With PET-OMat-S (machine-learned potential), we obtain for cubic Ir3CoRh4Mn4Si4 (P-43m) a modulus of rigidity (Hill average) of 37.73 GPa, an aggregate Young's modulus Y (VRH) of 106.8 GPa, a highest Γ-point phonon frequency of the simulation cell of 329.8 cm⁻¹, a ΔH_mix relative to MnRhCoSi (F-43m) and MnRhIrSi (F-43m) of -5.438 meV/atom and a ν (Hill average) of 0.415.

With PET-OMAD-S (machine-learned potential), we obtain for tetragonal Al2Ru3Mo (P4/mmm) a modulus of rigidity (Hill average) of 108.9 GPa, an aggregate Young's modulus Y (VRH) of 282.3 GPa, an elastic stiffness c11 of 326.8 GPa, an elastic stiffness c12 of 171.2 GPa, an elastic stiffness c13 of 184.1 GPa and an elastic stiffness c33 of 342.1 GPa.

With rVV10, we obtain for rhombohedral SnCu2Br6 (R-3) a modulus of rigidity (Hill average) of 8.93 GPa, an aggregate Young's modulus Y (VRH) of 23.40 GPa, an elastic stiffness c11 of 46.01 GPa, an elastic stiffness c12 of 19.29 GPa, an elastic stiffness c13 of 9.37 GPa and an elastic stiffness c33 of 27.21 GPa.

Calculations on CuAu-ordered copper indium sulfide (P-4m2) with vdW-DF3-opt1 yield a modulus of rigidity (Hill average) of 25.11 GPa, an aggregate Young's modulus Y (VRH) of 67.76 GPa, an elastic stiffness c11 of 120.3 GPa, an elastic stiffness c12 of 41.49 GPa and an elastic stiffness c13 of 64.38 GPa.

Calculations on Sr4Ag3AuBi4 (P-43m) with HSE06 yield a modulus of rigidity (Hill average) of 18.76 GPa, an aggregate Young's modulus Y (VRH) of 49.04 GPa, a highest Γ-point phonon frequency of the simulation cell of 132.7 cm⁻¹, a ΔH_mix relative to SrAuBi (F-43m) and SrAgBi (F-43m) of 1.800 meV/atom, a ν (Hill average) of 0.307 and a speed of sound (longitudinal, polycrystalline) of 2.953 km s⁻¹.

Calculations on Fe3Co4Pd3 (P3m1) with EAM (force field) yield a modulus of rigidity (Hill average) of 49.50 GPa, an aggregate Young's modulus Y (VRH) of 134.0 GPa, an elastic stiffness c11 of 232.2 GPa, an elastic stiffness c12 of 142.7 GPa, an elastic stiffness c13 of 97.84 GPa and an elastic stiffness c33 of 238.7 GPa.

Calculations on triclinic Ga3AlIn2As4Sb2 (P1) with PBEsol (remark: doubtful: it relaxed to a cell whose proportions differ from the given one's by over 8%) yield a modulus of rigidity (Hill average) of 31.86 GPa, an aggregate Young's modulus Y (VRH) of 80.75 GPa, a highest Γ-point phonon frequency of the simulation cell of 337.7 cm⁻¹, a ΔH_mix relative to InAl2As2Sb (Cm) and InGa2As2Sb (Cm) of -1.688 meV/atom, a ν (Hill average) of 0.267 and a Vickers hardness (empirical model) of 4.811 GPa.

With MACE-MPA-0 (machine-learned potential), we obtain for MgHfCuZn (F-43m) a modulus of rigidity (Hill average) of 56.65 GPa, an aggregate Young's modulus Y (VRH) of 142.0 GPa, an elastic stiffness c11 of 148.1 GPa, an elastic stiffness c12 of 70.09 GPa, an elastic stiffness c44 of 72.72 GPa and a ν (Hill average) of 0.254.

With PET-OMAD-S (machine-learned potential), we obtain for monoclinic Li5Lu (C2/m) a modulus of rigidity (Hill average) of 6.93 GPa, an aggregate Young's modulus Y (VRH) of 18.32 GPa, a highest Γ-point phonon frequency of the simulation cell of 327.6 cm⁻¹, a ν (Hill average) of 0.323, a speed of sound (longitudinal, polycrystalline) of 3.123 km s⁻¹ and a transverse elastic wave velocity in the polycrystal of 1.597 km s⁻¹.

With PET-OMat-S (machine-learned potential), we obtain for rhombohedral Al2ScYN4 (R3m) a modulus of rigidity (Hill average) of 125.3 GPa, an aggregate Young's modulus Y (VRH) of 309.6 GPa, an elastic stiffness c11 of 379.6 GPa, an elastic stiffness c12 of 125.5 GPa, an elastic stiffness c13 of 72.64 GPa and an elastic stiffness c33 of 457.6 GPa.

With MACE-MPA-0 (machine-learned potential), we obtain for monoclinic ZrMg2O4 (C2/m) a modulus of rigidity (Hill average) of 60.06 GPa, an aggregate Young's modulus Y (VRH) of 156.4 GPa, a ν (Hill average) of 0.302, a speed of sound (longitudinal, polycrystalline) of 7.676 km s⁻¹, a transverse elastic wave velocity in the polycrystal of 4.090 km s⁻¹ and an elastic Debye temperature θ_D of 571.8 K.

With PET-OMAD-S (machine-learned potential), we obtain for tetragonal Cu2Pt3W (P4/mmm) a modulus of rigidity (Hill average) of 87.20 GPa, an aggregate Young's modulus Y (VRH) of 231.2 GPa, an elastic stiffness c11 of 356.6 GPa, an elastic stiffness c12 of 140.8 GPa, an elastic stiffness c13 of 184.1 GPa and an elastic stiffness c33 of 262.8 GPa.

Calculations on tetragonal Zn2HgMgSe4 (I-4) with PBEsol yield a modulus of rigidity (Hill average) of 20.28 GPa, an aggregate Young's modulus Y (VRH) of 54.35 GPa, an elastic stiffness c11 of 74.00 GPa, an elastic stiffness c12 of 49.00 GPa, an elastic stiffness c13 of 48.12 GPa and an elastic stiffness c33 of 70.05 GPa.

In experiments on HgTe (F-43m), the shear modulus is 14.7 GPa, the Young's modulus is 39.4 GPa (290 K, Hill average from single-crystal stiffnesses) and the Poisson's ratio is 0.344 (isotropic average of measured elastic constants). With PET-MAD-S 1.6 (machine-learned potential), we obtain for rock-salt mercuric telluride a modulus of rigidity (Hill average) of 18.89 GPa, an aggregate Young's modulus Y (VRH) of 50.55 GPa, an elastic stiffness c11 of 72.58 GPa, an elastic stiffness c12 of 41.73 GPa, an elastic stiffness c44 of 21.63 GPa and a ν (Hill average) of 0.338.

Calculations on monoclinic Sn3Pt7 (C2/m) with PET-OMat-S (machine-learned potential) yield a modulus of rigidity (Hill average) of 42.79 GPa, an aggregate Young's modulus Y (VRH) of 117.8 GPa, a ν (Hill average) of 0.376, a speed of sound (longitudinal, polycrystalline) of 3.616 km s⁻¹, a transverse elastic wave velocity in the polycrystal of 1.611 km s⁻¹ and an elastic Debye temperature θ_D of 209.1 K.

With PET-OMat-S (machine-learned potential), we obtain for tetragonal Ga2AuPdCa (P4/nmm) a modulus of rigidity (Hill average) of 15.69 GPa, an aggregate Young's modulus Y (VRH) of 43.90 GPa, an elastic stiffness c11 of 81.23 GPa, an elastic stiffness c12 of 58.00 GPa, an elastic stiffness c13 of 75.60 GPa and an elastic stiffness c33 of 104.8 GPa.

With MACE-MPA-0+D3(BJ) (machine-learned potential), we obtain for MnS2O6F2 (P-3) a modulus of rigidity (Hill average) of 10.28 GPa, an aggregate Young's modulus Y (VRH) of 25.23 GPa, an elastic stiffness c11 of 38.02 GPa, an elastic stiffness c12 of 6.14 GPa, an elastic stiffness c13 of 9.98 GPa and an elastic stiffness c33 of 17.49 GPa.

With PET-MAD-S 1.6 (machine-learned potential), we obtain for monoclinic ZrMgK2SeS3 (Pm) a modulus of rigidity (Hill average) of 29.87 GPa, an aggregate Young's modulus Y (VRH) of 74.23 GPa, a highest Γ-point phonon frequency of the simulation cell of 319.3 cm⁻¹, a ΔH_mix relative to K2MgZrS4 (P2/m) and K2MgZrSe4 (P2/m) of 1.224 meV/atom, a ν (Hill average) of 0.243 and a speed of sound (longitudinal, polycrystalline) of 5.228 km s⁻¹.

With PET-OMat-S (machine-learned potential), we obtain for tetragonal Al10CuCoW4 (P4/mmm) a modulus of rigidity (Hill average) of 92.93 GPa, an aggregate Young's modulus Y (VRH) of 230.9 GPa, an elastic stiffness c11 of 243.9 GPa, an elastic stiffness c12 of 126.9 GPa, an elastic stiffness c13 of 82.83 GPa and an elastic stiffness c33 of 272.9 GPa.

With MACE-MPA-0 (machine-learned potential), we obtain for cubic Ni5Mo (F-43m) a modulus of rigidity (Hill average) of 110.5 GPa, an aggregate Young's modulus Y (VRH) of 287.9 GPa, an elastic stiffness c11 of 370.0 GPa, an elastic stiffness c12 of 181.2 GPa, an elastic stiffness c44 of 122.7 GPa and a ν (Hill average) of 0.303.

With PET-MAD-S 1.6 (machine-learned potential), we obtain for Ba2Ag3HgGa6 (P-6m2) a modulus of rigidity (Hill average) of 21.28 GPa, an aggregate Young's modulus Y (VRH) of 56.51 GPa, a highest Γ-point phonon frequency of the simulation cell of 179.1 cm⁻¹, a ΔH_mix relative to BaAg2Ga3 (P6/mmm) and BaHg2Ga3 (P6/mmm) of 0.556 meV/atom, a ν (Hill average) of 0.328 and a speed of sound (longitudinal, polycrystalline) of 3.311 km s⁻¹.

Calculations on tetragonal VLa2AsO8 (I-4m2) with PET-MAD-S 1.6 (machine-learned potential) yield a modulus of rigidity (Hill average) of 34.84 GPa, an aggregate Young's modulus Y (VRH) of 94.40 GPa, an elastic stiffness c11 of 183.1 GPa, an elastic stiffness c12 of 36.01 GPa, an elastic stiffness c13 of 75.96 GPa and an elastic stiffness c33 of 270.1 GPa.

Calculations on hexagonal Ga3Zn2AuY3 (P-62m) with MACE-MPA-0 (machine-learned potential) yield a modulus of rigidity (Hill average) of 39.61 GPa, an aggregate Young's modulus Y (VRH) of 101.9 GPa, an elastic stiffness c11 of 121.0 GPa, an elastic stiffness c12 of 51.49 GPa, an elastic stiffness c13 of 62.23 GPa and an elastic stiffness c33 of 123.8 GPa.

With PET-OMat-S (machine-learned potential), we obtain for ScTaCr4 (F-43m) a modulus of rigidity (Hill average) of 64.70 GPa, an aggregate Young's modulus Y (VRH) of 174.5 GPa, an elastic stiffness c11 of 265.8 GPa, an elastic stiffness c12 of 155.8 GPa, an elastic stiffness c44 of 72.13 GPa and a ν (Hill average) of 0.349.